Computed values

When Ca2 Cl1 Fe1 O3 (space group P4/nmm) is calculated with PBEsol, the density of states N(E) averaged over approximately EF ± 0.4 eV is 0.396 states/eV per atom, the spin polarization around the Fermi energy is -68.67 % and the highest spin magnetic moment among all atomic sites is 3.382 μ_B. As measured, it has an ordered moment of 3.89 μB (for Fe, at 4 K, by neutron diffraction, on a powder). We ran SevenNet-l3i5 (machine-learned potential) on B1 Ba1 Ca1 O6 Ru1 (space group F-43m) (remark: not the ground state; without LO-TO splitting) and found that its highest phonon wavenumber at q = 0 (without LO–TO splitting) is 649 cm-1. We ran r2SCAN+rVV10 on Sn3Br4I2 (space group P-3m1) (+1% biaxial strain in the (0001) plane) and found that its conduction-band effective mass is 0.56 m₀. We ran DD-PBE0 on sodium hexafluorotitanate (space group P-31m) (cell parameters taken from Ag2TiF6) and found that its calculated VBM–CBM gap is 10.44 eV. We ran r2SCAN on C7H5Cl2NO2 (space group P-1) (remark: doubtful: it includes the strain energy of another functional's geometry) and found that its formation energy per atom is -0.23 eV per atom. We ran DD-RSH-CAM on YPO4 (space group P6222) and found that its calculated VBM–CBM gap is 9.26 eV. As measured, YPO4 (I41/amd) has an optical gap of 8.55 eV (powder, 7 K, exciton peak in VUV luminescence excitation spectrum). When germanium disulfide (space group I-42d) (uniaxial [001] strain of +1.5%) is calculated with HSE06, the a is 5.688 Å, the cell parameter along the c axis is 9.146 Å, the theoretical density is 3.070 g/cm^3, the mean distance to the closest neighbouring atom is 2.227 Å, the shortest S–X distance (X in the first shell) is 2.227 Å and the largest S–ligand distance in the first coordination shell is 2.227 Å. Measurements on unstrained GeS2 (II, I-42d) find a = 5.48, c = 9.14 Å. Measurements on unstrained GeS2 (phase not stated) find a density of 3.01 g/cm³. When Ga1 N2 Sc1 (space group R-3m) is calculated with LDA (remark: doubtful: it includes the strain energy of another functional's geometry), the formation energy per atom is -1.30 eV per atom. We ran SevenNet-0 (machine-learned potential) on B3 beryllium sulfide ((111) biaxial strain, ε = +1.5%) and found that its energy relative to the unstrained structure is 3.930 meV/atom and its mean in-plane normal stress in the tension-positive convention is 2.833 GPa. When divanadium carbide (space group P-3m1) is calculated with OFR2, the density of states N(E) averaged over approximately EF ± 0.2 eV is 0.442 states/eV per atom. When C4H9N5 (space group C2/c) (-1% biaxial strain in the (001) plane) is calculated with rVV10, the energy relative to the unstrained structure is 0.204 meV/atom and the mean in-plane normal stress in the tension-positive convention is -0.406 GPa. When Co2 Nb1 Ti3 (space group P4/mmm) is calculated with PBEsol, the elastic stiffness c33 is 205.4 GPa, the elastic stiffness c44 is 66.68 GPa, the polycrystalline Poisson's ratio ν (Hill average) is 0.366, the longitudinal wave velocity of the polycrystalline aggregate is 5.913 km/s, the speed of sound (shear waves, polycrystal) is 2.717 km/s and the θD from elastic constants is 377.7 K. When Al7 As3 P2 Sb2 (space group Cm) is calculated with PBEsol, the conduction-band effective mass is 0.33 m₀. We ran SCAN on MgCuSTe (space group P4/mmm) (at 1.5 GPa) and found that its mean atomic volume is 19.2 Å3/atom. We ran r2SCAN on C1 N4 Nb1 Zr4 (space group R3m) ((0001) biaxial strain, ε = +2.4%) and found that its a is 3.320 Å, its cell parameter along the c axis is 38.80 Å, its theoretical density is 7.070 g/cm^3, its mean distance to the closest neighbouring atom is 2.299 Å, its shortest Zr–X distance (X in the first shell) is 2.285 Å and its largest Zr–ligand distance in the first coordination shell is 2.356 Å. When Cd5Zn2Se2Te5 (space group R3m) is calculated with PBEsol (remark: doubtful: the gap is so narrow that the bands may be inverted), the hole conductivity effective mass (directional harmonic mean) is 0.136 m₀. When Mg2In3MnS8 (space group R-3m) is calculated with r2SCAN, the density of states N(E) averaged over approximately EF ± 0.4 eV is 0.145 states/eV per atom, the spin polarization around the Fermi energy is 99.65 % and the highest spin magnetic moment among all atomic sites is 3.977 μ_B. When Al1 As2 B7 Sb6 (space group Pm) is calculated with PET-MAD-S 1.6 (machine-learned potential), the formation energy per atom is 0.27 eV per atom. We ran LDA on O1 Sc3 Ti1 (space group Pm-3m) (remark: not the ground state) and found that its density of states N(E) averaged over approximately EF ± 0.2 eV is 1.542 states/eV per atom. We ran EV93 on Fe2 Pd5 (space group C2/c) (uniaxial [010] strain of -2.4%) and found that its net spin moment is 1.13 μ_B/atom. We ran SevenNet-0 (machine-learned potential) on Ba4 Co1 Cu1 Si6 (space group Fmm2) and found that its VRH shear modulus G is 22.59 GPa, its E_Hill is 59.47 GPa, its polycrystalline Poisson's ratio ν (Hill average) is 0.317, its longitudinal wave velocity of the polycrystalline aggregate is 4.258 km/s, its speed of sound (shear waves, polycrystal) is 2.206 km/s and its θD from elastic constants is 251.2 K. When Mo3 Se6 Ta1 Te2 (space group Cm) (uniaxial [100] strain of -1%) is calculated with HSE06+D3(BJ), the density of states N(E) averaged over approximately EF ± 0.4 eV is 0.282 states/eV per atom. We ran r2SCAN+D3(BJ) on Mo3 Nb1 Se6 Te2 (space group P3m1) (under 6 GPa) and found that its change in cell volume is -9.081 %. We ran r2SCAN+rVV10 on C5H3At2N (space group Fmm2) and found that its mean atomic volume is 16.4 Å3/atom. We ran PBEsol+SOC on Fe1 Mn2 Si1 (space group F-43m) (remark: doubtful) and found that its density of states N(E) averaged over approximately EF ± 0.2 eV is 0.393 states/eV per atom, its highest spin magnetic moment among all atomic sites is 2.258 μ_B and its magnitude of the largest atomic orbital magnetic moment is 0.005 μ_B. When Al7 P1 Sb6 (space group I-4m2) is calculated with r2SCAN, the speed of sound (shear waves, polycrystal) is 2.921 km/s and the θD from elastic constants is 318.1 K. When As1 Au2 P1 S8 (space group P-4) is calculated with HSE06, the calculated direct gap Eg,dir is 1.541 eV. When Hg2 Pb4 Se1 Te5 (space group Cm) is calculated with PBEsol (remark: doubtful: the gap is so narrow that the bands may be inverted), the hole conductivity effective mass (directional harmonic mean) is 0.290 m₀. When krypton (space group Fm-3m) is calculated with LDA (remark: doubtful), the hole conductivity effective mass (directional harmonic mean) is 1.360 m₀. We ran HSE06 on Pb1 Se1 Sn1 Te1 (space group R3m) and found that its calculated direct gap Eg,dir is 0.433 eV. When Co2 Sn3 (space group P-4c2) is calculated with MACE-MPA-0 (machine-learned potential), the formation energy per atom is 0.03 eV per atom. When Hf3 Nb1 O8 (space group P-4m2) (-2.25% biaxial strain parallel to (001), zero out-of-plane strain) is calculated with PET-OMat-S (machine-learned potential), the energy relative to the unstrained structure is 21.02 meV/atom and the mean in-plane normal stress in the tension-positive convention is -14.12 GPa.